First-principles data

r²SCAN predicts that RbPbTe2 [I4/mcm] has an average volume per atom of 39 Å3/atom.
r2SCAN-L gives cubic UNi<sub>4</sub>Zn [#216] (+2.4% biaxial strain in the (001) plane) an average volume per atom of 14 Å3/atom.
Stillinger-Weber (force field) predicts that rhombohedral ordered Cd<sub>0.4</sub>Hg<sub>0.6</sub>S [#160] (+1.2% uniaxial strain along [1-100]) has an average volume per atom of 25 Å3/atom.
LDA predicts that monoclinic Ge<sub>2</sub>MoTe<sub>4</sub> [#12] (remark: doubtful: it relaxed to a cell whose proportions differ from the given one's by over 8%) has an average volume per atom of 25 Å3/atom.
HSE06+D3 gives triclinic C<sub>20</sub>H<sub>17</sub>ClN<sub>2</sub>O<sub>4</sub> [#1] an average volume per atom of 10 Å3/atom. Measurements on C20H17ClN2O4 (P1) find a volume of 10.29 Å³/atom (296 K, diffraction).
r²SCAN predicts that hexagonal Zr<sub>3</sub>PdNiCuAl<sub>3</sub> [#174] (-0.75% biaxial strain in the (11-20) plane) has an average volume per atom of 17 Å3/atom.
MS-PBEl predicts that tetragonal SrMg<sub>2</sub>Cd<sub>2</sub> [#139] has an average volume per atom of 28 Å3/atom.
r²SCAN gives β-Y<sub>2</sub>NCl<sub>3</sub> (+1.2% uniaxial strain along [010]) an average volume per atom of 23 Å3/atom. Measurements on unstrained Y2NCl3 (C2/m) find a volume of 21.86 Å³/atom (diffraction).
r2SCAN+D3(BJ) gives monoclinic C<sub>3</sub>H<sub>3</sub>BrN<sub>2</sub>O<sub>3</sub> [#11] an average volume per atom of 12 Å3/atom.
rev-vdW-DF2 gives 1T-MnTe2 [P-3m1] an average volume per atom of 25 Å3/atom. Experiment gives MnTe2 (Pa-3) a volume of 27.89 Å³/atom (diffraction).
GGA-PBEsol predicts that orthorhombic Mn<sub>5</sub>In [#65] (+2% uniaxial strain along [010]) has an average volume per atom of 12 Å3/atom.
MEAM (force field) gives Co2Ni3Al3 [Amm2] an average volume per atom of 12 Å3/atom.
r²SCAN predicts that tetragonal MnPd [#123] (at 6 GPa) (remark: not the ground state; doubtful: it relaxed to a cell whose proportions differ from the given one's by over 8%) has an average volume per atom of 14 Å3/atom. Measurements on MnPd (P4/mmm) at ambient pressure find a volume of 14.84 Å³/atom (diffraction).
r²SCAN predicts that monoclinic Pd<sub>5</sub>Si<sub>2</sub> [#15] has an average volume per atom of 15 Å3/atom.
GGA-PBEsol predicts that orthorhombic Mg<sub>2</sub>SbPO<sub>6</sub> [#63] has an average volume per atom of 12 Å3/atom.
MS-B86bl gives tetragonal Sc<sub>2</sub>PtGa [#123] an average volume per atom of 18 Å3/atom.
GGA-PBEsol predicts that cubic Si [#206] (+1.5% uniaxial strain along [110]) has an average volume per atom of 18 Å3/atom. As measured, unstrained Si (Ia-3) has a volume of 18.26 Å³/atom (diffraction).
GGA-PBEsol gives monoclinic Y<sub>2</sub>FeC<sub>2</sub> [#12] an average volume per atom of 15 Å3/atom.
r²SCAN predicts that cubic CuCr<sub>5</sub>Se<sub>8</sub> [#216] (+2.4% biaxial strain in the (001) plane) has an average volume per atom of 21 Å3/atom.
r2SCAN+D3(BJ) gives C6H7NSe3 [P21/m] an average volume per atom of 13 Å3/atom.
GGA-PBEsol predicts that orthorhombic Ti<sub>3</sub>Nb<sub>3</sub>Ge<sub>4</sub> [#38] has an average volume per atom of 16 Å3/atom.
r²SCAN gives triclinic Cu<sub>2</sub>Ga<sub>2</sub>SeTe<sub>3</sub> [#1] an average volume per atom of 26 Å3/atom.
PET-OMat-S (machine-learned potential) predicts that monoclinic CoPSe [#14] has an average volume per atom of 15 Å3/atom.
GGA-PBEsol gives tetragonal AuIn<sub>3</sub>P<sub>2</sub>Te<sub>2</sub> [#115] an average volume per atom of 29 Å3/atom.